Q: What does LDA give for cubic SrTiO3 in Pm-3m (+1.5% biaxial strain in the (001) plane, other dimensions held)?
A: The theoretical min. direct gap is 2.071 eV.
Experiment gives unstrained SrTiO3 (perovskite, Pm-3m) a smallest direct gap of 3.75 eV (ellipsometry).

Task: estimate the GW (G0W0 from PBEsol) result for rock-salt PbTe in Fm-3m.
Answer: theoretical min. direct gap 1.053 eV
Experiment gives it a smallest direct gap of 0.32 eV (rocksalt, 300 K, direct).

Task: estimate the PBE+D3 result for CuCNSe in R3m (on the lattice of CuCNS).
Answer: theoretical min. direct gap 2.176 eV

Q: What does HSE06@PBE give for ferroelectric RDP?
A: The theoretical min. direct gap is 6.925 eV.

Task: estimate the PBE result for K2LiScCl6 in Fm-3m.
Answer: theoretical min. direct gap 3.758 eV

Task: estimate the PBEsol result for BaSrTi2O6 (BST50) in P4/mmm (+3% shear strain between [110] and [001]).
Answer: theoretical min. direct gap 1.956 eV
In experiments on BaSrTi2O6 (alloy, Pm-3m), the smallest direct gap is 3.96 eV (film, optical transmittance).

Q: What does r2SCAN give for Ca3WO6 (tricalcium tungstate) in R-3 (-2% biaxial strain in the (0001) plane)?
A: The theoretical min. direct gap is 3.849 eV.

Q: What does PBEsol give for TeO2 in P43212 (+0.8% biaxial strain in the (001) plane)?
A: The theoretical min. direct gap is 2.774 eV.
Experimentally, unstrained TeO2 (alpha-TeO2 (paratellurite), P41212) has a smallest direct gap of 3.79 eV (powder, diffuse reflectance spectroscopy).

Q: What does HSEsol give for Cu2GaAlO4 in P-3m1?
A: The theoretical min. direct gap is 3.867 eV.

Q: What does PBE0 give for rock-salt lithium chloride in Fm-3m?
A: The theoretical min. direct gap is 8.372 eV.
As measured, it has a band gap of 9.5 eV (approximate, exciton absorption not clearly separated, optical absorption).

Task: estimate the revPBE result for AlSc3O6 in R3.
Answer: theoretical min. direct gap 4.479 eV

Task: estimate the PBE result for o-diphosphorus pentoxide.
Answer: theoretical min. direct gap 5.651 eV

Q: What does LDA give for GeZnO2 in Pmma?
A: The theoretical min. direct gap is 0.196 eV.

Task: estimate the GW (G0W0 from PBE) result for SrCa3F8 in Pm-3m (+3% uniaxial strain along [111]).
Answer: theoretical min. direct gap 10.41 eV

Task: estimate the mBJ result for Al2SiGeO7 in Cm.
Answer: theoretical min. direct gap 5.660 eV

Q: What does r2SCAN0 give for W4S5Se3 in Pm (Pm order with 40% unlike pairs)?
A: The theoretical min. direct gap is 2.677 eV.

Q: What does HSE06@PBE give for RbGaH4 in I-4m2 (+3% shear strain between [001] and [110])?
A: The theoretical min. direct gap is 4.938 eV.

Q: What does LDA give for Mo4Se7Te in Cm (-1% uniaxial strain along [001])?
A: The theoretical min. direct gap is 1.108 eV.

Task: estimate the HSE06@PBE result for α-gallium(III) oxide in R-3c (+4.5% shear strain between [0001] and [1-100]).
Answer: theoretical min. direct gap 4.563 eV
As measured, unstrained Ga2O3 (corundum, R-3c) has a smallest direct gap of 5.32 eV.

Task: estimate the GW (G0W0 from PBE) result for KBiTe2 in R-3m (+1.6% biaxial strain in the (0001) plane).
Answer: theoretical min. direct gap 1.694 eV

Q: What does PBE+D3(BJ) give for cuprite (copper(I) oxide) (+1% biaxial strain in the (111) plane)?
A: The theoretical min. direct gap is 0.467 eV.
In the lab, unstrained Cu2O (Pn-3m) shows a band gap of 2.0 eV (bulk).

Task: estimate the PBEsol result for LaAgOS (lanthanum silver oxysulfide) in P3m1 (remark: doubtful: the gap is so narrow that the bands may be crossed or inverted).
Answer: theoretical min. direct gap 0.068 eV

Task: estimate the HSE06@PBE result for cubic BZO in Pm-3m (started as Amm2).
Answer: theoretical min. direct gap 5.295 eV
In the lab, it shows a smallest direct gap of 4.86 eV (cubic perovskite, UV-visible transmittance).

Task: estimate the GW (G0W0 from LDA) result for ScCuS2 in P3m1.
Answer: theoretical min. direct gap 2.646 eV
Experimentally, ScCuS2 (P3m1) has a smallest direct gap of 2.3 eV (optical absorption).

Task: estimate the r2SCAN+D3(BJ) result for Se (selenium) in P3121 (-2.25% biaxial strain in the (0001) plane, other dimensions held) (remark: doubtful: it relaxed to a cell whose proportions differ from the given one's by over 8%).
Answer: theoretical min. direct gap 1.158 eV
Experiment gives unstrained Se (P3221) a smallest direct gap of 1.95 eV (at an unstated temperature).

Task: estimate the GW (G0W0 from PBE) result for wurtzite GaAs in P63mc (-0.75% biaxial strain in the (0001) plane).
Answer: theoretical min. direct gap 1.229 eV
When unstrained GaAs (ZnS type, F-43m) is measured, the band gap is 1.35 eV (298 K).

Q: What does PBEsol give for GeSi2 in I-4m2 (+2% uniaxial strain along [001])?
A: The theoretical min. direct gap is 0.588 eV.

Task: estimate the HSE06 result for TiGeO4 in P-421m (on the lattice of SnGeO4).
Answer: theoretical min. direct gap 2.931 eV

Task: estimate the HSE06@PBE result for GeSi3 in P-4m2 (+1% biaxial strain in the (100) plane).
Answer: theoretical min. direct gap 1.127 eV

Task: estimate the r2SCAN+rVV10 result for CaPbTi2O5S in Amm2 (at 2.5 GPa).
Answer: theoretical min. direct gap 2.060 eV

Task: estimate the HSEsol result for beta-Ge3N4 in P63/m (started as P63).
Answer: theoretical min. direct gap 3.668 eV and structural energy difference relative to the P63/m form 0.00 meV atom⁻¹

Task: estimate the HSE06@PBE result for In2GeSiO7 in Cm (-2% biaxial strain in the (010) plane).
Answer: theoretical min. direct gap 4.440 eV